DFT (PBEsol) predicts that intermetallic La2Ir3CuGa4 (P-4m2) ((110) in-plane biaxial strain of +1%) has a density of states within about 0.2 eV of the Fermi level of 0.707 states/eV per atom, an energy relative to the unstrained cell of 0.923 meV/atom and a mean in-plane stress, positive in tension of 0.820 GPa. DFT (r2SCAN) predicts that η-AuSn4 (Ccce) (+2% [010] uniaxial strain) has a density of states within about 0.2 eV of the Fermi level of 0.412 states/eV per atom and a uniaxial stress, positive in tension of 1.132 GPa. DFT (PBEsol) predicts that TaWMo4CuIr (Pmm2) ((010) in-plane biaxial strain of +2%) (remark: doubtful: the average over energy may be far from the value at the Fermi level itself, and can even change the other way) has a density of states within about 0.2 eV of the Fermi level of 1.154 states/eV per atom. DFT (PBEsol) predicts that CdO (cadmium oxide) (P63/mmc) has a density of states within about 0.2 eV of the Fermi level of 0.191 states/eV per atom and a mean Fermi velocity of 2.026 10⁵ m/s. vdW-DF-C09 gives intermetallic CdHf2Mo (P4/mmm) a density of states within about 0.2 eV of the Fermi level of 0.754 states/eV per atom and a mean Fermi velocity of 3.804 10⁵ m/s. hybrid DFT (HSE06) gives intermetallic HfIrCu (Cmcm) a density of states within about 0.2 eV of the Fermi level of 0.465 states/eV per atom. DFT (r2SCAN) predicts that cubic Laves phase ScNi2 (-1% [001] uniaxial strain) has a density of states within about 0.2 eV of the Fermi level of 0.681 states/eV per atom, an energy relative to the unstrained cell of 0.552 meV/atom and a uniaxial stress, positive in tension of -1.340 GPa. DFT-LDA predicts that YTiH6 (yttrium titanium hydride) (Fm-3m) has a density of states within about 0.2 eV of the Fermi level of 0.664 states/eV per atom, a spin polarisation near the Fermi level of 78.72 % and a largest spin moment on one atom of 0.433 μB. DFT (PBEsol) predicts that intermetallic WCo2Pt (P4/mmm) (remark: doubtful: the average over energy may be far from the value at the Fermi level itself, and can even change the other way) has a density of states within about 0.2 eV of the Fermi level of 0.860 states/eV per atom. hybrid DFT (HSE06) gives intermetallic NiPd2CuSn4 (C2/m) (+2.4% [001] uniaxial strain) a density of states within about 0.2 eV of the Fermi level of 0.330 states/eV per atom, an energy relative to the unstrained cell of 1.607 meV/atom and a uniaxial stress, positive in tension of 0.973 GPa. DFT-LDA predicts that PdSi2 (palladium silicide) (Pnnm) has a density of states within about 0.2 eV of the Fermi level of 0.304 states/eV per atom. r2SCAN+D3(BJ) predicts that PdNb2S6 (C2/m) (+2.4% biaxial strain in the (010) plane) has a density of states within about 0.2 eV of the Fermi level of 0.153 states/eV per atom, an energy relative to the unstrained cell of 8.093 meV/atom and a mean in-plane stress, positive in tension of 2.660 GPa. r2SCAN+SOC gives intermetallic MgTaPt2 (Fm-3m) a density of states within about 0.2 eV of the Fermi level of 0.647 states/eV per atom. SG4 gives intermetallic LuCuBi2 (P4/nmm) a density of states within about 0.2 eV of the Fermi level of 0.325 states/eV per atom. DFT (r2SCAN) gives intermetallic Co3Ag2Cu2 (Cm) (at 10 GPa) a density of states within about 0.2 eV of the Fermi level of 0.532 states/eV per atom, a spin polarisation near the Fermi level of -53.96 % and a largest spin moment on one atom of 1.986 μB. BEEF-vdW predicts that intermetallic Mg3GaSn4 (Pmmm) has a density of states within about 0.2 eV of the Fermi level of 0.466 states/eV per atom. WC gives Sc3InO (scandium indium oxide) (Pm-3m) a density of states within about 0.2 eV of the Fermi level of 0.675 states/eV per atom. HSE12s gives intermetallic IrCo3Ni2 (Amm2) (remark: doubtful: the cell isn't fully relaxed) a density of states within about 0.2 eV of the Fermi level of 0.277 states/eV per atom, a spin polarisation near the Fermi level of -19.61 % and a largest spin moment on one atom of 2.454 μB. LDA (VWN) gives CaF2-type PtAl2 a density of states within about 0.2 eV of the Fermi level of 0.396 states/eV per atom and a mean Fermi velocity of 9.887 10⁵ m/s. hybrid DFT (HSE06) gives intermetallic Fe4IrPd3 (P4/mmm) a density of states within about 0.2 eV of the Fermi level of 0.380 states/eV per atom, a spin polarisation near the Fermi level of -46.34 % and a largest spin moment on one atom of 3.591 μB. AM05 gives CaPt2ZnGe (calcium platinum zinc germanide) (P4/nmm) a density of states within about 0.2 eV of the Fermi level of 0.488 states/eV per atom. DFT (r2SCAN) gives intermetallic RhAgRu6 (P2/m) a density of states within about 0.2 eV of the Fermi level of 1.031 states/eV per atom, a shear modulus (Hill average) of 148.9 GPa, a Young's modulus (Hill average) of 378.4 GPa, a Poisson's ratio (Hill average) of 0.270, a longitudinal speed of sound in a polycrystal of 6.244 km/s and a transverse speed of sound in a polycrystal of 3.503 km/s. DFT (r2SCAN) predicts that CuInSe2 (copper indium selenide) (R-3m) (+3% (0001) biaxial strain, out-of-plane dimension fixed) has a density of states within about 0.2 eV of the Fermi level of 0.477 states/eV per atom, a mean Fermi velocity of 4.012 10⁵ m/s, an energy relative to the unstrained cell of 18.93 meV/atom and a mean in-plane stress, positive in tension of 4.644 GPa. DFT (PBEsol) gives intermetallic TiWAl6 (C2/m) (+0.5% [100] uniaxial strain) a density of states within about 0.2 eV of the Fermi level of 0.236 states/eV per atom, an energy relative to the unstrained cell of 0.276 meV/atom and a uniaxial stress, positive in tension of 1.218 GPa. r2SCAN+SOC gives V4W (I4/m) a density of states within about 0.2 eV of the Fermi level of 1.343 states/eV per atom. r2SCAN+SOC predicts that intermetallic CoCu5 (C2/m) has a density of states within about 0.2 eV of the Fermi level of 0.362 states/eV per atom, a largest spin moment on one atom of 1.839 μB and a largest orbital moment on one atom, in size of 0.070 μB. DFT (r2SCAN) predicts that Sc2InS (scandium indium sulfide) (R3m) (under +3.38% shear between [0001] and [1-100]) has a density of states within about 0.2 eV of the Fermi level of 0.512 states/eV per atom, a mean Fermi velocity of 3.799 10⁵ m/s, an energy relative to the unstrained cell of 4.093 meV/atom and a shear stress of 1.855 GPa. WC predicts that intermetallic Fe3Co2Pt (P-3m1) has a density of states within about 0.2 eV of the Fermi level of 1.176 states/eV per atom, a spin polarisation near the Fermi level of -74.11 % and a largest spin moment on one atom of 2.829 μB. DFT (r2SCAN) predicts that AlB2-type YSi2 (under +2.25% shear between [1-100] and [11-20]) has a density of states within about 0.2 eV of the Fermi level of 0.551 states/eV per atom and a mean Fermi velocity of 7.283 10⁵ m/s. DFT-LDA predicts that CuAu-type NiPt (under +4.5% shear between [001] and [100]) has a density of states within about 0.2 eV of the Fermi level of 1.796 states/eV per atom, a mean Fermi velocity of 2.909 10⁵ m/s, a spin polarisation near the Fermi level of -21.72 %, a largest spin moment on one atom of 0.415 μB, an energy relative to the unstrained cell of 10.99 meV/atom and a shear stress of 6.075 GPa. Experiment gives unstrained Ni0.5Pt0.5 (alloy, Fm-3m) an ordered moment of 0.28 μB (for Ni, magnetic diffuse neutron scattering). r2SCAN+D3(BJ) gives SnTe2 (tin telluride) (P63mc) (-1.5% [0001] uniaxial strain) a density of states within about 0.2 eV of the Fermi level of 0.334 states/eV per atom, an energy relative to the unstrained cell of 0.563 meV/atom and a uniaxial stress, positive in tension of -0.298 GPa. DFT (PBEsol) predicts that Ga2Al2NAs3 (Cm) (using the Ga2Al2NP3 cell parameters) has a density of states within about 0.2 eV of the Fermi level of 0.049 states/eV per atom.